FeCoPd4Ni10 (C2/m, #12) / PET-OMat-S (machine-learned potential) / mean atomic volume 12.2 Å3/atom
PdNi4Cu4In3 (P3m1, #156) / HSE06 / calculated VBM–CBM gap 0.00 eV
Rb3K2LiAs2 (R-3m) / TASK / electron band mass 0.29 m_0
SrBaNb2O6 (P4/mmm) / SevenNet-l3i5 (machine-learned potential) / formation energy per atom -2.76 eV atom⁻¹
Na3InCl6 (R-3, #148) / LDA / formation energy per atom -1.69 eV atom⁻¹
C18H12AuS12 (P-1, #2) / rVV10 / formation energy per atom 0.01 eV atom⁻¹
Ti2Ta2CoAl7 (Imm2, #44) / MS0 / calculated VBM–CBM gap 0.00 eV
FeSi5 (I4/mcm, #140), (001) biaxial strain, ε_∥ = -3%, ε_⊥ = 0 / r²SCAN / DOS near E_F (about ±0.4 eV) 0.432 states/eV per atom / energy difference ΔE with respect to the unstrained lattice 27.90 meV/atom / mean in-plane normal stress in the tension-positive convention -12.54 GPa
MnCo2Ge (Fm-3m) / LDA / net spin moment 1.25 μB/atom; vs experimental value: saturation moment per atom = 1.272 μB (polycrystal, saturation magnetisation from M-H loops at 5 K)
SiPd2 (I4/mmm, #139), sheared by +3.38% between the [100] and [001] axes / PBEsol / DOS near E_F (about ±0.2 eV) 0.351 states/eV per atom / energy difference ΔE with respect to the unstrained lattice 3.506 meV/atom / τ 2.399 GPa
Pb2W2N5 (C2/m) / PET-OMAD-S (machine-learned potential) / mean atomic volume 16.2 Å3/atom
Sr2CdAl7 (P-4m2, #115) / MACE-MPA-0 (machine-learned potential) (remark: without LO-TO splitting) / maximum zone-center phonon frequency (no LO-TO splitting) 325 1/cm
GaAs5Se6Te3 (P3m1, #156), (0001) plane strained biaxially by -3% / rev-vdW-DF2 / mean atomic volume 23.9 Å3/atom
WIr2Co (I4/mmm, #139), magnetic configuration: parallel / PBEsol / mean atomic volume 13.6 Å3/atom
Sn8GePb7 (P-4, #81), at 0.5 GPa / PBEsol / DOS near E_F (about ±0.4 eV) 0.199 states/eV per atom
PbSiO3 (Pmmn, #59), constrained to the PbCO3 lattice / r2SCANh / strong-absorption edge at α = 10 × 10⁴ cm⁻¹ 4.954 eV / R at 589 nm 13.59 % / 589 nm refractive index 2.168 / extinction coefficient k at 589 nm 0.000 / 193 nm refractive index 2.647 / extinction coefficient k at 193 nm 0.870; vs experimental value: unstrained PbSiO3 (monoclinic): refractive index = 1.961 (at 589 nm, anisotropic crystal)
Ga4BPAs4 (Imm2), -1% biaxial strain in the (100) plane / GFN1-xTB (tight binding) / energy difference ΔE with respect to the unstrained lattice 1.847 meV/atom / mean in-plane normal stress in the tension-positive convention -1.413 GPa
ordered In0.2Al0.8As0.8Sb0.2 (R3m, #160), (0001) biaxial strain, ε_∥ = +1%, ε_⊥ = 0 / SCAN / electron band mass 0.09 m_0
LiCo3C (Pm-3m) / AM05 / net spin moment 0.40 μB/atom
ilmenite-type MgGeO3 (R-3) / optPBE-vdW / hole effective mass (harmonic mean over directions) 2.062 m_0
BaNbSb2O8 (P-3m1, #164) / PBEsol / formation energy per atom -1.88 eV atom⁻¹
Cs3RhF6 (C2/m, #12), uniaxial strain ε = +2% along [010] / SevenNet-0 (machine-learned potential) / mean atomic volume 22.4 Å3/atom
CdAlInS2Te2 (C2, #5) / AM05 / hole effective mass (harmonic mean over directions) 0.354 m_0
PtC2O4 (P21/c) / rev-vdW-DF2 / calculated VBM–CBM gap 1.26 eV
Fe11Si (Cmmm, #65), spin-polarized, FM / PBEsol / net spin moment 1.85 μB/atom
CsRbWO4 (I-4, #82) / SCAN+rVV10 / mean atomic volume 30.0 Å3/atom
Ni6AgAuZn4 (I4/mmm, #139), constrained to the Pd6AgAuZn4 lattice / r²SCAN / DOS near E_F (about ±0.4 eV) 0.757 states/eV per atom
AuAlS2 (I-42d, #122) / revM06 / calculated VBM–CBM gap 3.67 eV
KTcCl6 (R-3m), +2.25% shear strain between [1-100] and [11-20] / PET-MAD-S 1.6 (machine-learned potential) / energy difference ΔE with respect to the unstrained lattice 0.182 meV/atom / τ 0.070 GPa
K2CAs2 (C2/m) / LAK / formation energy per atom -0.12 eV atom⁻¹
BaSnCu2P2 (P-3m1) / SevenNet-0 (machine-learned potential) / minimum optical phonon frequency ω_min at the Γ point (imaginary modes negative) 55.85 1/cm
Kr (P6_3/mmc, #194), uniaxial strain ε = +2% along [1-100] / r2SCAN+D3(BJ) (remark: doubtful) / hole effective mass (harmonic mean over directions) 2.269 m_0